Task: estimate the GW (G₀W₀@PBE) result for monoclinic YScTa2O8 (space group P2, #3).
Answer: calculated Eg (direct) 5.987 eV

Q: What does HSE06@PBE give for CaBaSn2O6 (space group P4/mmm)?
A: The calculated Eg (direct) is 3.724 eV.

Task: estimate the DFT (PBE) result for a 2D sheet of PbSnO2 (+3.2% biaxial strain in its plane).
Answer: calculated Eg (direct) 2.207 eV

Q: What does DFT (PBE) give for monoclinic La5ScO9 (space group Cm, #8)?
A: The calculated Eg (direct) is 3.848 eV.

Task: estimate the HSE06@PBE result for trigonal GaAl2As3 (space group P3m1, #156) (-1.6% uniaxial strain along [1-100]).
Answer: calculated Eg (direct) 1.878 eV

Task: estimate the DFT (PBEsol) result for Cd6HgSeTe6 (space group Cm).
Answer: calculated Eg (direct) 0.208 eV

Task: estimate the DFT (PBE) result for orthorhombic Rb2PdTe2 (space group Immm, #71).
Answer: calculated Eg (direct) 1.348 eV

Task: estimate the DFT-LDA result for monoclinic Sn2Ge2SeSTe2 (space group Pm, #6) (+1.5% biaxial strain in the (001) plane) (remark: doubtful: the gap is so narrow that the bands may be crossed or inverted).
Answer: calculated Eg (direct) 0.181 eV

Q: What does HSE06+D3(BJ) give for trigonal Mg2SiO4 (space group P-3m1, #164) (+3% biaxial strain in the (10-10) plane)?
A: The calculated Eg (direct) is 6.222 eV.
In experiments on unstrained Mg2SiO4 (forsterite, olivine, Pnma), the band gap is 8.8 eV (approximate).

Q: What does GFN1-xTB (tight binding) give for monoclinic SnSi4C5 (space group Cm, #8) (+1% uniaxial strain along [010], other dimensions held)?
A: The calculated Eg (direct) is 2.103 eV.

Task: estimate the r2SCAN+rVV10 result for tetragonal Sr2ZrPbO6 (space group P4mm, #99).
Answer: calculated Eg (direct) 1.865 eV

Q: What does rev-vdW-DF2 give for orthorhombic HfGeTe4 (space group Cmc21, #36) (+1.5% biaxial strain in the (010) plane)?
A: The calculated Eg (direct) is 0.216 eV.

Task: estimate the rev-vdW-DF2 result for rhombohedral PbSnSSe (space group R3m, #160).
Answer: calculated Eg (direct) 1.442 eV

Task: estimate the HSE06 hybrid DFT result for trigonal B3AlN2P2 (space group P3m1, #156).
Answer: calculated Eg (direct) 1.663 eV

Q: What does HSE06@PBE give for orthorhombic SnO (space group Cmc21, #36)?
A: The calculated Eg (direct) is 2.394 eV.
Experiment gives SnO (P4/nmm) a smallest direct gap of 2.5 eV.

Q: What does DFT-LDA give for InGa4P5 (space group I-4)?
A: The calculated Eg (direct) is 1.436 eV.

Q: What does HSE06+D3(BJ)-ATM give for tetragonal Hf3TiO8 (space group I-42m, #121) (on the lattice of Hf3ZrO8)?
A: The calculated Eg (direct) is 5.175 eV.

Task: estimate the DFT-LDA result for Föppl-structure LiO (+1.5% biaxial strain in the (0001) plane, other dimensions held).
Answer: calculated Eg (direct) 2.171 eV
In the lab, unstrained LiO (P63/mmc) shows an optical gap of 3.0 eV (powder, 295 K, UV/Vis diffuse reflectance).

Q: What does HSE06@PBE give for CaCdAsI (space group Pmm2) (at 1 GPa)?
A: The calculated Eg (direct) is 2.072 eV.

Task: estimate the GW (G₀W₀@PBEsol) result for monoclinic InSc3O6 (space group Pm, #6).
Answer: calculated Eg (direct) 4.172 eV

Task: estimate the DFT (PBEsol) result for monoclinic PbGeSi2O8 (space group C2, #5).
Answer: calculated Eg (direct) 2.036 eV

Q: What does PBE+D3 give for Ga3Al2As2Sb3 (space group R3m) (remark: doubtful: the gap is so narrow that the bands may be crossed or inverted)?
A: The calculated Eg (direct) is 0.089 eV.

Q: What does HSE06@PBE give for Na2TaNbO6 (space group Fm-3m) (+1% uniaxial strain along [110])?
A: The calculated Eg (direct) is 3.765 eV.

Q: What does WC give for hexagonal CdTe (space group P63mc, #186)?
A: The calculated Eg (direct) is 0.688 eV.
Experiment gives CdTe (wurtzite, P63mc) a band gap of 1.53 eV (nanostructure, micro-photoluminescence).

Task: estimate the DFT (PBE) result for ZnTe (+1.5% biaxial strain in the (001) plane, other dimensions held).
Answer: calculated Eg (direct) 0.895 eV
In the lab, unstrained ZnTe (F-43m) shows a band gap of 2.3 eV (bulk).

Q: What does LAK give for monoclinic Pb2O3 (space group P21/c, #14)?
A: The calculated Eg (direct) is 1.454 eV.

Task: estimate the GW (G₀W₀@PBE) result for trigonal SrMg2Sb2 (space group P-3m1, #164).
Answer: calculated Eg (direct) 2.147 eV

Task: estimate the HSE06@PBE result for tetragonal YSi2TaO8 (space group I-4m2, #119) (+3% shear strain between [001] and [110]).
Answer: calculated Eg (direct) 5.705 eV

Q: What does HSE06@PBE give for monoclinic Ta3NbN4O4 (space group Cm, #8) (+3% biaxial strain in the (001) plane, other dimensions held)?
A: The calculated Eg (direct) is 3.402 eV.

Task: estimate the PBE0@PBE result for monoclinic W2S3Se (space group Cm, #8) (at 2 GPa).
Answer: calculated Eg (direct) 2.632 eV

Q: What does DFT (PBEsol) give for tetragonal Ba2ZrSnO6 (space group P4/mmm, #123)?
A: The calculated Eg (direct) is 2.646 eV.
As measured, BaZr0.5Sn0.5O3 (alloy, Pm-3m) has a band gap of 4.2 eV (UV-vis diffuse reflectance at room temperature).

Task: estimate the DFT (PBEsol) result for orthorhombic Ga2InP2As (space group Imm2, #44) (-2.4% uniaxial strain along [100]).
Answer: calculated Eg (direct) 0.573 eV